Simulation summary

[PBE] hexagonal Pt2B (space group P6_3/mmc, No. 194): atomic volume = 13.0 A^3/atom
[r2SCAN0] Lu5Si3 (space group P63/mcm): atomic volume = 22.5 A^3/atom [measured: volume 22.35 Å³/atom (diffraction)]